Crystal	Symmetry	Case	Theory	Remark	Result	expt.
GaAlS3	C2/m	-	DFT-r2SCAN	-	shortest distance between two atoms 2.245 Å	-
MgPb	Pmma	(100) face, 8.0 Å film	PBE+D3(BJ)	-	work function 3.8 eV	-
TiSnSe4	P-3m1	Al substituting for Ti, under +1% of biaxial strain in the (0001) plane, 1 in 4	PBE+D3(BJ)	-	substitution energy 1.5 eV	-
quartz-type germanium(IV) oxide	-	(0001) face, 11.5 Å film	PBE+D3(BJ)	-	calculated band gap 3.3 eV	bulk GeO2 (hexagonal, quartz type, P3121): band gap = 6.6 eV
PtPdSe$_2$S$_2$	P2$_1$/c	(001) face, 11.2 Å film	DFT-PBEsol	-	mean distance to the nearest neighbour 2.280 Å; distance between the film's outermost nuclei 9.509 Å; shortest distance between two atoms 2.098 Å	-
AgInTeSe	Pmm2	-	DFT-r2SCAN	-	elastic Debye temperature 164.1 K	-
GeSiO$_4$	Pmn2$_1$	(100) face, 7.0 Å film	HSE06@PBE	-	electron affinity 5.5 eV	-
ZnAl$_2$P$_2$I$_2$	Fmm2	nanosheet, 1 layer	PET-MAD-S 1.6+D3(BJ) (machine-learned potential)	-	formation energy -0.4 eV per atom	-
Cs2SiF6	Fm-3m	Sb substituting for Si, 1 in 4	PBE+D3	-	net spin moment of the cell 1 μB; largest spin moment on one atom 0.159 μB	-
Eu$_4$Cl$_5$F$_3$	P-43m	-	DFT-PBEsol	-	density 5.119 g/cm³; mean distance to the nearest neighbour 2.784 Å; lattice constant a 6.489 Å; mean distance from F to its 4 nearest neighbours 2.784 Å; mean distance from Cl to its 4 nearest neighbours 2.826 Å	-
rhodochrosite (MnCO3)	R-3c	neutral Mn vacancy, 40-atom cell, from the pure elements	DFT-PBE	-	formation energy 1.9 eV	-
Ag$_2$Cr$_3$SeS$_5$Te	P3	-	DFT-r2SCAN	-	density of states within about 0.4 eV of the Fermi level 0.330 states/eV per atom; spin polarisation near the Fermi level 66.25 %; largest spin moment on one atom 0.857 μB	-
CoNiSi$_4$	R-3m	neutral Ni vacancy, 24-atom cell	DFT (LDA)	-	mean outward shift of the defect site's first shell of neighbours -0.060 Å; largest shift of a host atom 0.079 Å	-
CdAl$_2$HfO$_6$	P-3m1	(11-20) face, 6.8 Å film	DFT-PBE	-	electron affinity 3.3 eV	-
In$_3$Ga$_3$Se$_2$Te$_4$	Cm	nanosheet, 1 layer	PBE+D3(BJ)	doubtful	electron affinity 3.9 eV	-
Ga$_5$P$_3$AsSb	Cm	neutral P vacancy (site 2 of 3), 30-atom cell	DFT-PBEsol	doubtful	net spin moment of the cell 0.249 μB; largest spin moment on one atom 0.031 μB	-
TaNb3N4	Imm2	(100) surface, 5.9 Å film	DFT-PBEsol	-	surface energy 3.2 J/m²	-
4H-stannic sulfide	-	-	HSE06+D3(BJ)	-	calculated band gap 1.9 eV	band gap = 2.22 eV (4-layer polytype, optical absorption)
SrLaCuO$_4$	I4mm	-	DFT (LDA)	-	formation energy -2.6 eV per atom	-
NbSi$_3$C$_4$	P3m1	Si-site Al (site 2 of 3), 1 in 12	DFT-r2SCAN	-	lattice constant a 3.152 Å; lattice constant c 10.61 Å; mean distance from the doped site to its 4 nearest neighbours 1.995 Å; change in volume per atom 1.066 %	-
PbO (plumbous oxide)	-	nanosheet	DFT (LDA)	-	electron affinity 2.4 eV	-
InAlAsSb	P3m1	(11-20) face, 4.3 Å film	DFT-PBEsol	-	ionization energy 5.3 eV	-
TiNbO$_4$	-	thin (010)-oriented layer, about 10 Å thick ({110} on the underlying tetragonal axes), with S for the outermost O	PW91	-	density of states within about 0.2 eV of the Fermi level 0.538 states/eV per atom	-
In$_2$GaAlN$_4$	Pm	neutral N vacancy (site 3 of 4), 32-atom cell	DFT-PBE	-	mean outward shift of the defect site's first shell of neighbours 0.000 Å; largest shift of a host atom 0.272 Å	-